First-principles data

Calculations on TaRuSi in Cmcm with mBEEF yield a computed band-gap energy of 0.00 eV. When TaRuSi (Ima2) is measured, the band gap is 0 eV (a metal, no gap).
Calculations on A15 Fe in Pm-3n with mTASK yield a net spin moment of 2.84 μB per atom. Experiment gives Fe (bcc, Im-3m) a saturation moment per atom of 2.2 μB.
Calculations on In4P2AsSb in P-42m with r2SCAN (remark: without LO-TO splitting) yield a highest phonon wavenumber at q = 0 (without LO–TO splitting) of 294 cm^-1.
Calculations on Sr$_6$ZrO$_8$ in Fm$\bar{3}$m, #225 (+1.5% [111] uniaxial strain) with r2SCAN yield a lowest optical-branch frequency at the BZ center (negative for an imaginary mode) of 66.53 cm^-1, a mean electronic dielectric constant ε$_∞$ of 3.384, a static refractive index n(0) averaged over directions of 1.840 and a birefringence n$_∥$ − n$_⊥$ relative to the optic axis of 0.007.
With PBEsol, we obtain for Ca$_3$Ru$_2$Au in P4/mmm, #123 (remark: without LO-TO splitting) a highest phonon wavenumber at q = 0 (without LO–TO splitting) of 254 cm^-1.
With PBEsol, we obtain for In$_2$Ga in C2/m, #12 an atomic volume of 23.0 Å^3/atom.
Calculations on Ga7P2N4Sb in R3m with MACE-MPA-0 (machine-learned potential) yield an atomic volume of 16.7 Å^3/atom.
Calculations on La$_2$NbVO$_8$ in I$\bar{4}$m2, #119 with OFR2 yield an E$_{mix}$ (ref. LaVO$_4$ and LaNbO$_4$, both I41/amd) of 2.011 meV/atom.